We ran hybrid DFT (HSE06) on MnCdAl2 (I4/mmm) (remark: not the ground state) and found that its calculated band gap E_g is 0.00 eV. When Na2Cd2GeSn (P-6m2, #187) (lattice fixed to that of Na2Zn2GeSn) is calculated with DFT (r2SCAN), the calculated band gap E_g is 0.00 eV. We ran TM on Ba4Rh2AgAuN2 (I4/mmm, #139) and found that its calculated band gap E_g is 0.00 eV. We ran PBEsol+DMFT on MnNiV2O7 (C2, #5) (-4.5% strain along the [001] axis, no transverse cell relaxation) (remark: not the ground state) and found that its calculated band gap E_g is 2.18 eV. When C10H8N6 (P21, #4) (at a pressure of 1.5 GPa) is calculated with HISS, the calculated band gap E_g is 5.19 eV. When MgGeIn2O5 (P3m1) (on the lattice of CdGeIn2O5) is calculated with DFT-LDA, the calculated band gap E_g is 0.75 eV. When MgV2O6 (C2/m, #12) is calculated with MVS, the calculated band gap E_g is 2.96 eV. When Nb3Ru4In (R-3m) (+0.75% biaxial strain in the (0001) plane) is calculated with HSE12s, the calculated band gap E_g is 0.00 eV. When LaNiSn (P63/mmc, #194) is calculated with hybrid DFT (HSE06), the calculated band gap E_g is 0.00 eV. Experimentally, LaNiSn (Pnma) has a band gap of 0 eV (a metal, no gap). We ran BEEF-vdW on Mn2FeCo (Amm2, #38) (biaxial ε_∥ = +1%, (001) plane) and found that its calculated band gap E_g is 0.00 eV. We ran HSE06+D3 on C18H10S4 (P-1, #2) (at a pressure of 8 GPa) (remark: doubtful: the cell isn't fully relaxed) and found that its calculated band gap E_g is 1.09 eV. When Co2HfSi2 (I4/mmm, #139) (+3% strain along the [110] axis, no transverse cell relaxation) is calculated with hybrid DFT (HSE06), the calculated band gap E_g is 0.00 eV. When Rb2CaSe2O8 (R-3m, #166) (lattice fixed to that of Rb2PbSe2O8) is calculated with hybrid DFT (HSE06), the calculated band gap E_g is 5.85 eV. We ran BLYP+D3 on C10H12O8 (P-1) (at 3 GPa) and found that its calculated band gap E_g is 2.95 eV. When KMgBiI6 (P312) is calculated with r2SCANh, the calculated band gap E_g is 3.69 eV. We ran hybrid DFT (HSE06) on MnB2 (P6/mmm, #191) (+2.4% strain along the [0001] axis, no transverse cell relaxation) and found that its calculated band gap E_g is 0.00 eV. When unstrained MnB2 (P6/mmm) is measured, the band gap is 0 eV (a metal, no gap).